First-principles data

Formula & Space group & System & Functional & Remark & Result & experiment \\
\hline
trigonal ordered In$_{0.25}$Ga$_{0.75}$Te$_{0.5}$Se$_{0.5}$ & P3m1, #156 & neutral V$_\text{Te}$ (next to 3 Ga), vs. pure elements, 32 atoms/cell & MACE-MPA-0+D3(BJ) (machine-learned potential) & - & ΔE$_{f}$ 2.29 eV & - \\
Pb3 S1 Se1 Te1 & P3m1 & (11$\bar{2}$0) slab, 4.3 Å film & HSE06@PBE & - & calculated band gap 2.07 eV & - \\
beta-CoGa(1 1 0) surface & - & d$_{slab}$ = 4.1 Å & PBE & - & work function Φ 4.72 eV & - \\
orthorhombic Ge$_{2}$O$_{6}$Ti & C222, #21 & - & PBE & - & relative permittivity ε$_{r}$ (electronic contribution, averaged over directions) 2.973; directionally averaged long-wavelength refractive index 1.724 & - \\
moissanite-6H (silicon carbide) & - & - & PBEsol & - & length of lattice vector a 3.084 Å; unit-cell edge length c 15.13 Å & a = 3.081, c = 15.17 Å (6H, 298 K) \\
trigonal ordered Cd$_{0.5}$Zn$_{0.5}$Te & P3m1, #156 & - & HSE06 & - & calculated band gap 1.70 eV & - \\
InTe & I4/mcm & (101) surface, 5.4 Å film & HSEsol & - & calculated band gap 1.01 eV & bulk InTe (tetragonal TlSe-type, I4/mcm): band gap 0.4 eV (77 K, scanning tunnelling spectroscopy) \\
orthorhombic Os$_{3}$Ru & Imm2, #44 & - & PBE & - & calculated band gap 0.00 eV & - \\
rhombohedral CrSiTe$_{3}$ (chromium silicon telluride) & R-3, #148 & two-dimensional (2D) nanosheet, 1 layer thick & PBE & - & largest on-site spin moment 2.898 μB & - \\
WSiC2 & R3m & - & vdW-DF-cx & - & DOS near E$_{F}$ (about ±0.4 eV) 0.400 states/eV per atom & - \\
Ru (ruthenium) & - & (10-10) facet, d$_{slab}$ = 18.6 Å & PBE & - & DOS near E$_{F}$ (about ±0.2 eV) 1.052 states/eV per atom & - \\
hexagonal ordered Ge$_{1.5}$Si$_{1.5}$N$_{4}$ & P-6, #174 & C$_\text{N}$ (next to 1 Ge and 2 Si), 1 in every 24 substituted & WC & - & net magnetic moment of the simulation cell (spin only) 1 μB; largest on-site spin moment 0.237 μB & - \\
rhombohedral AlGaNP & R3m, #160 & neutral Ga$_\text{P}$, 28-atom supercell & PBE & doubtful: the moment doesn't fit the electron count, so bands are partly filled on this k-mesh & net magnetic moment of the simulation cell (spin only) 1.327 μB; largest on-site spin moment 0.122 μB & - \\
rhombohedral lanthanum gallate(11-20) surface & R-3c, #167 & d$_{slab}$ = 5.5 Å & PBEsol+D3 & doubtful: it includes the strain energy of another functional's geometry & specific surface energy 1.42 J/m^2 & - \\
monoclinic ordered Hf$_{0.5}$Zr$_{0.25}$Ti$_{0.25}$S$_{2}$ & P2/m, #10 & two-dimensional (2D) nanosheet, N = 2 layers & PBE+D3(BJ) & - & VBM depth below vacuum 6.18 eV & - \\
tetragonal As$_{2}$BaCr$_{2}$(1 0 1) surface & I4/mmm, #139 & d$_{slab}$ = 3.8 Å & LDA & not the ground state; doubtful: it includes the strain energy of another functional's geometry & specific surface energy 1.27 J/m^2 & - \\
orthorhombic O$_{9}$Pb$_{3}$Ti$_{2}$Zr & Pmm2, #25 & Cu$_\text{Pb}$ (site 2 of 2), 1 in every 6 substituted & PBEsol & - & length of lattice vector a 3.957 Å; b-axis lattice constant 11.82 Å; unit-cell edge length c 4.237 Å; lattice volume change on a per-atom basis -0.567 % & - \\
monoclinic InN$_{5}$Sc$_{3}$Y & Cm, #8 & neutral V$_\text{N}$ (next to 1 In and 5 Sc), 30-atom supercell & LDA & - & calculated largest E$_{g}$ near the Fermi energy 0.378 eV; calculated energy gap between occupied and unoccupied states 0.000 eV & - \\
HfZrCN & P3m1 & - & r²SCAN & - & length of lattice vector a 3.205 Å; unit-cell edge length c 5.530 Å & - \\
WMoCuAl5 & P4/mmm & Ta substituting for Mo, 1 in 4 & PBE & - & substitution energy E$_{sub}$ 0.15 eV & - \\
monoclinic PS$_{3}$Zn & C2/m, #12 & two-dimensional (2D) nanosheet, N = 2 layers & PBE+D3(BJ) & - & average nearest-neighbour interatomic distance 2.137 Å; thickness d from the bottommost to the topmost atom 9.624 Å; average interlayer spacing 6.398 Å & - \\
CaF2 & Fm-3m & (111) surface, 15.9 Å film & WC & - & CBM depth below vacuum 1.36 eV & - \\
tetragonal GeMoSi(1 1 0) surface & I4mm, #107 & d$_{slab}$ = 11.4 Å & PBE & doubtful: it includes the strain energy of another functional's geometry & specific surface energy 1.91 J/m^2 & - \\
MgO (magnesium oxide) & - & (0 0 1) facet, d$_{slab}$ = 12.5 Å & SevenNet-0+D3(BJ) (machine-learned potential) & - & specific surface energy 1.31 J/m^2 & surface energy 1.15 J/m² (single crystal, (001) face, 298 K, in air, cleavage) \\
InAlS3 & Cm & - & r2SCAN+D3(BJ) & - & calculated smallest direct gap 2.245 eV & - \\
MnBi & P63/mmc & (10-10) surface, 3.7 Å film & PBEsol & - & work function Φ 4.22 eV & - \\
monoclinic ordered CdS$_{0.25}$Te$_{0.25}$Se$_{0.5}$ & Pm, #6 & - & LDA & - & average bond length from Se to its 4 closest atoms 2.614 Å; average bond length from Te to its 4 closest atoms 2.750 Å & - \\
trigonal C$_{4}$Si$_{2}$TaTi$_{5}$ & P3m1, #156 & - & PBE & doubtful: it includes the strain energy of another functional's geometry & E$_{f}$ -0.84 eV atom⁻¹ & - \\
trigonal Ag$_{2}$AlCu & P3m1, #156 & - & EAM (force field) & - & G$_{Hill}$ 33.62 GPa; Hill-averaged Young's modulus 91.26 GPa; elastic stiffness c11 166.0 GPa; elastic stiffness c12 96.62 GPa; elastic stiffness c13 72.89 GPa; elastic stiffness c33 149.4 GPa & - \\
orthorhombic ordered Mg$_{0.5}$Cd$_{0.5}$SO$_{4}$ & Amm2, #38 & - & r²SCAN & - & theoretical density 3.872 g cm⁻³; average nearest-neighbour interatomic distance 1.581 Å; length of lattice vector a 6.550 Å; b-axis lattice constant 6.555 Å; unit-cell edge length c 6.569 Å; average bond length from Mg to its 6 closest atoms 2.153 Å & - \\
monoclinic Br$_{4}$CuGa & C2/m, #12 & - & PBE+D3(BJ) & - & average bond length from Br to its 3 closest atoms 2.614 Å & - \\
monoclinic ordered Ba$_{0.5}$Sr$_{0.5}$Al$_{4}$ & C2/m, #12 & neutral V$_\text{Al}$ (site 1 of 3), 30-atom supercell & HSEsol & doubtful & net magnetic moment of the simulation cell (spin only) 1 μB & - \\